First-principles data

| compound | space group | case | method | remark | result | lab value |
|---|---|---|---|---|---|---|
| WFe₂Al | Fm3̄m, #225 | - | WC | not the ground state | average DOS within approximately ±0.2 eV of the Fermi level 0.804 states/eV per atom; ⟨vF⟩ 1.850 10⁵ m/s; near-EF spin polarization 88.78 %; highest spin moment of any atom 0.522 Bohr magnetons | - |
| GaBP₂ | P4̄m2, #115 | - | r²SCAN+D3(BJ) | - | ΔEf -0.3 eV atom⁻¹ | - |
| SnGeO₄ | Cmmm, #65 | (001) biaxial strain, ε = -2% | PBE | - | distance from O to its farthest first-shell neighbor 2.061 Å; strain perpendicular to the (001) plane 1.464 % | - |
| Ag2GeS3 | Cmc21 | - | PBE0@PBE | - | theoretical electronic band gap 2.4 eV | band gap 1.98 eV (optical absorption edge) |
| lithium metaaluminate (LiAlO₂) | R3m, #160 | P = 4.5 GPa | PBE+D3(BJ) | doubtful | orientationally averaged effective hole mass (harmonic average) 1.082 m0 | - |
| GaAlP₂ | Cm, #8 | +2.4% axial strain in the [010] direction | r²SCAN | - | CBM effective mass 0.34 m0 | - |
| Li₂SnMoO₆ | R3̄, #148 | - | SevenNet-0 (machine-learned potential) | - | mean atomic volume 11 Å3/atom | - |
| ZrTiSi4 | C2/m | +1.6% biaxial strain in the (100) plane, other dimensions held | PBEsol | - | avg. NN distance rNN 2.543 Å; minimum first-shell distance around Si 2.371 Å; distance from Si to its farthest first-shell neighbor 2.894 Å | - |
| GeSi₆C₇ | R3m, #160 | - | GFN1-xTB (tight binding) | - | orientationally averaged effective hole mass (harmonic average) 0.916 m0 | - |
| Ca₂ZrTiO₆ | Fm3̄m, #225 | - | PBEsol | - | calculated density 4.181 g/cm^3; avg. NN distance rNN 2.115 Å; unit-cell parameter a 7.942 Å; average Ca-site bond length (12 nearest neighbors) 2.808 Å | - |
| ScYAl4N6 | Cm | - | PET-OMat-S (machine-learned potential) | - | lowest Γ-point phonon frequency excluding acoustic modes (imaginary reported as negative) 174.6 cm-1 | - |
| ZrCuPb | P6₃/mmc, #194 | (0001) biaxial strain, ε = +1.2% | PBE | - | average DOS within approximately ±0.2 eV of the Fermi level 0.405 states/eV per atom; strain energy 2.869 meV atom⁻¹; direction-averaged in-plane stress σip (positive for tension) 2.030 GPa | - |
| beta-InSe | P63/mmc | - | PBE+D3(BJ) | - | bulk modulus K 28 GPa | InSe (3-layer polytype, R3m): bulk modulus 35 GPa (ultrasonic measurement) |
| TiWO₅ | Pmc2₁, #26 | - | WC | - | CBM effective mass 0.94 m0 | - |
| hafnium mononitride (HfN) | P6₃/mmc, #194 | - | PBEsol | - | calculated density 13.57 g/cm^3; avg. NN distance rNN 2.280 Å; unit-cell parameter a 3.116 Å; lattice parameter c 5.600 Å; minimum nearest-neighbour distance for Hf 2.280 Å | HfN (Fm-3m): density 14 g/cm³ (theoretical density) |
| RbAgO | P4/nmm, #129 | - | revPBE+D3(BJ) | - | ΔEf -0.2 eV atom⁻¹ | - |
| MgZn₇O₈ | Cm, #8 | +1% axial strain in the [100] direction | PBEsol | - | CBM effective mass 0.17 m0 | - |
| TaMoAs2I2 | Cm | +1% uniaxial strain along [010] | PBE+D3(BJ) | - | strain energy 0.855 meV atom⁻¹; stress along the uniaxial loading direction (positive for tension) 1.282 GPa | - |
| BaCuPbO₄ | I4mm, #107 | - | PET-MAD-S 1.6 (machine-learned potential) | - | mean atomic volume 14 Å3/atom | - |
| Co₂OS | P4̄m2, #115 | FM ordering | PBE+U | - | net magnetic moment μ 1.1 μB/atom | - |
| BiSeI | Pnma | - | HSE06@PBE | - | theoretical smallest direct gap 2.181 eV | BiSeI (Pnma): smallest direct gap 1.39 eV (film, room-temperature photoluminescence peak) |
| CdF2 | - | sheet, +1.6% uniaxial strain along a shortest lattice vector | PET-OMat-S (machine-learned potential) | - | strain energy 1.037 meV atom⁻¹; σ2D (uniaxial, tensile positive) 0.567 N/m | - |
| Si2GeO6 | C222 | - | PBEsol+D3 | - | theoretical smallest direct gap 4.681 eV | - |
| IrOTe | P3m1, #156 | - | PBEsol | - | calculated density 11.36 g/cm^3; avg. NN distance rNN 2.335 Å; unit-cell parameter a 3.508 Å; lattice parameter c 4.608 Å; average Ir-site bond length (6 nearest neighbors) 2.387 Å | - |